First-principles data

Within DFT-r2SCAN, ordered TaVGe₀.₅Si₀.₅ (P4mm, No. 99) is found to have a lattice parameter a of 3.562 Å, a c-axis lattice parameter of 7.029 Å, a mass density of 10.51 g/cm³, a mean nearest-neighbour (NN) spacing of 2.557 Å and an average bond length from Ta to its 5 closest atoms of 2.635 Å.

TaP (I4₁md, No. 109) was studied in DFT-r2SCAN, where its lattice parameter a equals 3.323 Å, its c-axis lattice parameter equals 11.42 Å, its mass density equals 11.16 g/cm³, its mean nearest-neighbour (NN) spacing equals 2.526 Å and its average bond length from P to its 6 closest atoms equals 2.532 Å. As measured, it has a = 3.32, c = 11.34 Å (body-centred tetragonal, non-centrosymmetric, single crystal, 300 K, x-ray diffraction) and a density of 11.15 g/cm³ (tetragonal, theoretical density).

Cr3Si-type AlMo₃ was studied in DFT-r2SCAN, where its lattice parameter a equals 4.949 Å, its mass density equals 8.624 g/cm³, its mean nearest-neighbour (NN) spacing equals 2.548 Å and its average bond length from Al to its 12 closest atoms equals 2.767 Å. When it is measured, a = 4.95 Å (A15) and the density is 8.619 g/cm³ (X-ray).

AlOs₄ (I4/m, No. 87) was studied in DFT-r2SCAN, where its lattice parameter a equals 6.065 Å, its c-axis lattice parameter equals 3.830 Å, its mass density equals 18.57 g/cm³, its mean nearest-neighbour (NN) spacing equals 2.674 Å and its average bond length from Al to its 12 closest atoms equals 2.718 Å.

Within DFT-r2SCAN, MnNb₂Zr (P4/mmm, No. 123) is found to have a lattice parameter a of 3.085 Å, a c-axis lattice parameter of 7.293 Å, a mass density of 7.944 g/cm³, a mean nearest-neighbour (NN) spacing of 2.748 Å and an average bond length from Nb to its 13 closest atoms of 2.935 Å.

monoclinic MoZnO₄ was studied in DFT-r2SCAN, where its lattice parameter a equals 4.685 Å, its length of lattice vector b equals 5.742 Å, its c-axis lattice parameter equals 4.879 Å, its mass density equals 5.701 g/cm³, its mean nearest-neighbour (NN) spacing equals 1.854 Å and its angle β between the conventional lattice vectors a and c equals 90.14 degrees. As measured, MoZnO4 (P2/c) has a = 4.698, b = 5.738, c = 4.896 Å (single crystal, 293 K, single-crystal X-ray diffraction, on the paper's own axes). As measured, MoZnO4 (P-1) has a density of 4.34 g/cm³.

A 2D slab of BSe (bilayer, parallel stacking, Se over Se) was studied in HSE06+D3, where its lattice parameter a equals 3.218 Å, its mean nearest-neighbour (NN) spacing equals 1.894 Å, its thickness between the outermost atoms equals 11.29 Å and its centre-to-centre interlayer spacing equals 7.721 Å.

Within DFT-HSE06, antiperovskite Ca3SnO (Pm-3m) is found to have a lattice parameter a of 4.832 Å, a mass density of 3.751 g/cm³, a mean nearest-neighbour (NN) spacing of 2.616 Å and an average bond length from Sn to its 12 closest atoms of 3.417 Å. Measurements on it find a = 4.827 Å (single crystal, 295 K, single-crystal X-ray diffraction).

Within DFT-PBEsol, NiCoFe₂ (Pmmm, No. 47) is found to have a lattice parameter a of 2.493 Å, a c-axis lattice parameter of 5.014 Å, a mass density of 8.802 g/cm³, a mean nearest-neighbour (NN) spacing of 2.472 Å and an average bond length from Ni to its 12 closest atoms of 2.485 Å.

Within DFT-r2SCAN, CoSeS (Pmn21) is found to have a lattice parameter a of 3.565 Å, a length of lattice vector b of 4.690 Å, a c-axis lattice parameter of 5.687 Å, a mass density of 5.936 g/cm³, a mean nearest-neighbour (NN) spacing of 2.305 Å and an average bond length from Se to its 4 closest atoms of 2.384 Å.

Within DFT-r2SCAN, Mo₂NbZrSi₂ (Pmn2₁, No. 31) is found to have a lattice parameter a of 3.458 Å, a length of lattice vector b of 6.875 Å, a c-axis lattice parameter of 8.149 Å, a mass density of 7.409 g/cm³, a mean nearest-neighbour (NN) spacing of 2.561 Å and an average bond length from Si to its 9 closest atoms of 2.664 Å.

Within DFT-HSE06, VGaO₄ (I4̄, No. 82) is found to have a lattice parameter a of 5.564 Å, a c-axis lattice parameter of 8.058 Å, a mass density of 2.458 g/cm³, a mean nearest-neighbour (NN) spacing of 1.712 Å and an average bond length from V to its 4 closest atoms of 1.691 Å.

Within DFT-r2SCAN, Sc₂GeTe (R3̄m, No. 166) is found to have a lattice parameter a of 4.017 Å, a c-axis lattice parameter of 20.15 Å, a mass density of 5.133 g/cm³, a mean nearest-neighbour (NN) spacing of 2.803 Å and an average bond length from Sc to its 6 closest atoms of 2.869 Å.

Within DFT-r2SCAN, HfTaW2Si2 (Fmm2) is found to have a lattice parameter a of 5.057 Å, a length of lattice vector b of 8.725 Å, a c-axis lattice parameter of 8.492 Å, a mass density of 13.88 g/cm³, a mean nearest-neighbour (NN) spacing of 2.581 Å and an average bond length from Ta to its 15 closest atoms of 2.990 Å.

A 2D slab of PbAt₂ (parallel-stacked bilayer, At on top of Pb) was studied in r²SCAN+rVV10, where its lattice parameter a equals 4.607 Å, its mean nearest-neighbour (NN) spacing equals 3.313 Å, its thickness between the outermost atoms equals 11.27 Å and its centre-to-centre interlayer spacing equals 7.321 Å.

Within DFT-PBEsol, Ni₃PtFe₂ (P4/mmm, No. 123) is found to have a lattice parameter a of 2.565 Å, a c-axis lattice parameter of 10.58 Å, a mass density of 11.52 g/cm³, a mean nearest-neighbour (NN) spacing of 2.493 Å and an average bond length from Fe to its 12 closest atoms of 2.508 Å.

ordered CuIn₀.₅Al₀.₅SSe (P1, No. 1) was studied in DFT-r2SCAN, where its lattice parameter a equals 5.548 Å, its length of lattice vector b equals 5.551 Å, its c-axis lattice parameter equals 6.768 Å, its mass density equals 4.782 g/cm³, its mean nearest-neighbour (NN) spacing equals 2.338 Å and its average bond length from Se to its 4 closest atoms equals 2.473 Å.

AlFeCr₂ (Immm, No. 71) was studied in DFT-r2SCAN, where its lattice parameter a equals 2.841 Å, its length of lattice vector b equals 3.895 Å, its c-axis lattice parameter equals 8.191 Å, its mass density equals 6.844 g/cm³, its mean nearest-neighbour (NN) spacing equals 2.413 Å and its average bond length from Al to its 14 closest atoms equals 2.616 Å.

Within DFT-r2SCAN, Hf₆CN (P312, No. 149) is found to have a lattice parameter a of 5.593 Å, a c-axis lattice parameter of 5.216 Å, a mass density of 12.89 g/cm³, a mean nearest-neighbour (NN) spacing of 2.241 Å and an average bond length from Hf to its 2 closest atoms of 2.246 Å.

ZnNi₄Sc (F4̄3m, No. 216) was studied in DFT-r2SCAN, where its lattice parameter a equals 6.691 Å, its mass density equals 7.652 g/cm³, its mean nearest-neighbour (NN) spacing equals 2.491 Å and its average bond length from Zn to its 16 closest atoms equals 2.804 Å.

A 2D slab of ordered InSe₀.₅S₀.₅ (parallel-stacked bilayer with S in the hollow position) was studied in r²SCAN+D3(BJ), where its lattice parameter a equals 3.942 Å, its mean nearest-neighbour (NN) spacing equals 2.583 Å, its thickness between the outermost atoms equals 13.55 Å and its centre-to-centre interlayer spacing equals 8.319 Å.

A15 Nb3Pt (Pm-3n) was studied in DFT-r2SCAN, where its lattice parameter a equals 5.168 Å, its mass density equals 11.40 g/cm³, its mean nearest-neighbour (NN) spacing equals 2.660 Å and its average bond length from Nb to its 14 closest atoms equals 3.003 Å. Measurements on it find a = 5.159 Å (W3O type (cP8), polycrystal, X-ray diffraction) and a density of 11.5 g/cm³.

MgSrSb (I4/mmm, No. 139) was studied in DFT-r2SCAN, where its lattice parameter a equals 4.609 Å, its c-axis lattice parameter equals 16.79 Å, its mass density equals 4.351 g/cm³, its mean nearest-neighbour (NN) spacing equals 3.192 Å and its average bond length from Sb to its 9 closest atoms equals 3.256 Å.

Within DFT-PBEsol, Ni₄Fe (I4/m, No. 87) is found to have a lattice parameter a of 5.502 Å, a c-axis lattice parameter of 3.480 Å, a mass density of 9.161 g/cm³, a mean nearest-neighbour (NN) spacing of 2.457 Å and an average bond length from Ni to its 12 closest atoms of 2.461 Å. As measured, Fe0.2Ni0.8 (alloy, fcc, Fm-3m) has a density of 8.65 g/cm³ (298 K).